According to r²SCAN+D3(BJ)-ATM, TeSeO₆ (R3̄) (+2.4% uniaxial deformation along [0001]) (remark: without LO-TO splitting) has a highest optical phonon frequency at Γ of 781 1/cm.

According to PET-OMAD-S+D3(BJ) (machine-learned potential), GeSi₇C₈ (P4̄m2) (remark: without LO-TO splitting) has a highest optical phonon frequency at Γ of 911 1/cm.

In the lab, CO (P213) at ambient pressure shows a highest zone-centre phonon of 2139 cm⁻¹ (Raman scattering). At the rVV10 level, α-CO (at 0.5 gigapascals) (remark: without LO-TO splitting) shows a highest optical phonon frequency at Γ of 2108 1/cm.

At the GGA-PBEsol level, CsNbCl₆ (R3̄) (at 8 gigapascals) (remark: without LO-TO splitting) shows a highest optical phonon frequency at Γ of 394 1/cm.

Experimentally, Ga2O3 (C2/m) has a highest zone-centre phonon of 767 cm⁻¹ (at room temperature, by Raman scattering, on a single crystal). According to r2SCAN meta-GGA, Rh2O3(II)-type Ga₂O₃ (under uniaxial strain of +2% in the [001] direction, other dimensions fixed) (remark: without LO-TO splitting) has a highest optical phonon frequency at Γ of 706 1/cm.

At the r2SCAN meta-GGA level, Ta₄AlW₅ (P4/mmm) (under biaxial strain of +1% in the (001) plane) (remark: without LO-TO splitting) shows a highest optical phonon frequency at Γ of 345 1/cm.

In the lab, unstrained CeO2 (fluorite, Fm-3m) shows a highest zone-centre phonon of 465 cm⁻¹. At the HSE06 hybrid DFT level, ceria (CeO₂) (Fm3̄m) (under biaxial strain of +1% in the (111) plane) (remark: without LO-TO splitting) shows a highest optical phonon frequency at Γ of 446 1/cm.

According to GGA-PBEsol, Sc₂SeS (R3̄m) (remark: without LO-TO splitting) has a highest optical phonon frequency at Γ of 355 1/cm.

In the lab, In2O3 (cubic bixbyite, Ia-3) at ambient pressure shows a highest zone-centre phonon of 628 cm⁻¹ (powder, 300 K, Raman scattering). At the BLYP level, In₂O₃ (P6₃/mmc) (at 2 gigapascals) (remark: without LO-TO splitting) shows a highest optical phonon frequency at Γ of 562 1/cm.

According to r2SCAN meta-GGA, Mg2SnSiN4 (I-42m) (at 2 GPa) (remark: without LO-TO splitting) has a highest optical phonon frequency at Γ of 792 1/cm.

According to SG4, Mg₃Cu₂In (P4/mmm) (at the lattice parameters of Mg₃Au₂In) (remark: without LO-TO splitting) has a highest optical phonon frequency at Γ of 268 1/cm.

At the HSE06 hybrid DFT level, BaPdAlSi2 (I4mm) (remark: without LO-TO splitting) shows a highest optical phonon frequency at Γ of 308 1/cm.

According to GGA-PBEsol, MoTa₂W₃ (Cmm2) (remark: without LO-TO splitting) has a highest optical phonon frequency at Γ of 232 1/cm.

According to AM05, Mg₂Pb₃ (R3̄m) (remark: without LO-TO splitting) has a highest optical phonon frequency at Γ of 201 1/cm.

According to PET-OMAD-S (machine-learned potential), InGa₂AlSb₄ (I4̄) (remark: without LO-TO splitting) has a highest optical phonon frequency at Γ of 296 1/cm.

At the GGA-PBEsol level, Ag₃PO₄ (P3̄m1) (remark: without LO-TO splitting) shows a highest optical phonon frequency at Γ of 975 1/cm.